Calculated properties

| Crystal | Space group | Functional | Volume per atom [Å3/atom] | measured |
|---|---|---|---|---|
| tetragonal PbHg3S4 | I-42m | GGA-PBEsol | 27.4 | - |
| tetragonal VSb2 | I4/mcm | HSE06 | 19.5 | volume = 20.18 Å³/atom (293 K, diffraction) |